Calculated properties

Compound  Space group  Case  Method  Remark  Result  observed
orthorhombic ordered In₀.₅Ga₀.₅P  Cmmm  at 6 GPa  N12  -  lowest optical phonon frequency at Γ (imaginary shown as negative) 37.55 cm⁻¹; mean high-frequency relative permittivity 8.857; long-wavelength index of refraction (isotropic average) 2.976  -
orthorhombic Sn₃Al₃Fe₄Mn₂  Imm2  -  HSE06 hybrid DFT  -  ΔHf 0.02 eV atom⁻¹  -
Ge3Sb2Se2Te4  R3m  -  HSE06 hybrid DFT  -  theoretical band gap Eg 0.21 eV  -
K2NaBr3  Immm  -  HSE06 hybrid DFT  -  maximum phonon frequency at Γ (simulation cell) 135.3 cm⁻¹  -
orthorhombic ordered Na₂CuP₀.₅Sb₀.₅  Amm2  -  PET-OMat-S (machine-learned potential)  -  volume 22.4 Å³/atom  -
monoclinic lithium orthoniobate  C2/m  -  WC  -  volume 9.3 Å³/atom  volume 9.48 Å³/atom (300 K, diffraction)
orthorhombic CdCaSrAsSb  Cmc2₁  -  PET-OMat-S (machine-learned potential)  -  bulk modulus B 36 GPa  -
InAlCl6  C2  +1% biaxial strain in the (001) plane  r²SCAN+D3(BJ)  -  theoretical band gap Eg 4.31 eV  -
hexagonal NiHfC  P6̄2m  -  r2SCAN meta-GGA  doubtful  intrinsic resistivity at 300 K 71.7 micro-ohm cm  -
trigonal WVSe₃Te  P3m1  on the lattice of NbWSe3Te  PBEsol+DMFT  -  largest lasting magnetic moment of any d shell in the paramagnetic regime 0.695 Bohr magnetons; maximum short-time (τ = 0) d-shell moment 1.951 Bohr magnetons; quasiparticle mass enhancement 1.675  -
monoclinic Al₂SSe₂  Cc  -2% biaxial strain in the (010) plane  DFT (PBEsol)  -  theoretical band gap Eg 2.56 eV  -
tetragonal Cu₃TaTi₄  P4/mmm  -  OFR2  -  N(E) within ~0.2 eV of EF 1.219 states/eV per atom  -